monoclinic Tl2Te3 [Cc] by r²SCAN-L → calculated direct band gap 0.84 eV [expt.: Tl2Te3 (C2/c): band gap 0.7 eV]
eskolaite (Cr2O3) by r²SCAN0 → V/N 10 Å³/atom [expt.: volume 9.62 Å³/atom (diffraction)]